Simulation summary

Within PBEsol, the (110) surface of thortveitite-type cadmium pyrovanadate (10.9 Å thick film) is found to have a CBM depth below vacuum of 4.64 eV.

The (100) surface of Li4Mg (space group C2/m) (13.7 Å thick film) was studied in LDA, where its mean density of states in a window of roughly ±0.2 eV centred on EF equals 0.518 states/eV per atom.

Within r²SCAN, the (0001) surface of rhombohedral diindium trioxide (9.8 Å thick film) is found to have a CBM depth below vacuum of 4.63 eV. As measured, In2O3 (Ia-3) has an electron affinity of 4.45 eV.

Within r²SCAN, the (100) surface of CdZn2Te3 (space group I-4m2) (6.6 Å film) is found to have a valence band maximum below the vacuum level of 5.41 eV.

ordered Zr0.5Ti0.5O2 (space group C2/m) was studied in PBE, where its calculated minimum vertical band gap equals 2.913 eV. As measured, Zr0.5Ti0.5O2 (alloy, Pbcn) has a band gap of 3.65 eV (diffuse reflectance at room temperature).

A neutral In-on-Zn antisite in ZnIn2Se4 (space group I-4) (35-atom cell, from the pure elements) was studied in MACE-MPA-0 (machine-learned potential), where its defect formation energy equals 0.20 eV.

A neutral Sb vacancy in Ba2LaSbO6 (space group R-3) (40-atom cell, from the pure elements) was studied in PBEsol, where its defect formation energy equals 12.70 eV.

Ga4PAs2Sb (space group Cm) was studied in PET-OMat-S (machine-learned potential), where its bulk elastic modulus equals 57 GPa.

I substituting for Te (next to 3 Ga) in InGaSeTe (space group P3m1) (1 in 8) was studied in LDA (remark: doubtful), where its total magnetization of the cell equals 0.010 μB and its maximum site-projected spin moment equals 0.002 μB.

Within PBEsol, InBP2 (space group R3m) (remark: doubtful: it includes the strain energy of another functional's geometry) is found to have a ΔHf of 0.14 eV/atom.

GaAlAsSb (space group Pmm2) was studied in PBE, where its lattice constant a equals 4.228 Å, its lattice parameter b equals 4.234 Å, its unit cell dimension c equals 5.985 Å, its mass density equals 4.547 g/cm3, its average nearest-neighbor distance ⟨dNN⟩ equals 2.558 Å and its average distance between Ga and its 4 nearest neighbours equals 2.596 Å.

CuIr (space group P4/mmm) was studied in PBEsol, where its mean density of states in a window of roughly ±0.4 eV centred on EF equals 1.343 states/eV per atom, its isotropically averaged Drude plasma energy equals 7.507 eV, its ħω_p,ab equals 8.084 eV, its ħω_p,c equals 6.194 eV, its bulk resistivity × MFP, directional mean equals 4.409 10⁻¹⁶ Ω m² and its in-plane ρλ product equals 4.041 10⁻¹⁶ Ω m².

A nanosheet of SnSiS2Se2 was studied in LDA (remark: doubtful), where its CBM depth below vacuum equals 6.02 eV.

Al6As3PSb2 (space group C2) was studied in PBEsol, where its bulk elastic modulus equals 67 GPa.

CdZn3S3Se (space group R3m) was studied in r²SCAN, where its calculated E_gap equals 2.01 eV.

ordered WGe0.5Si1.5 (space group Amm2) was studied in PET-MAD-S 1.6 (machine-learned potential), where its atomic volume equals 13.8 Å^3/atom.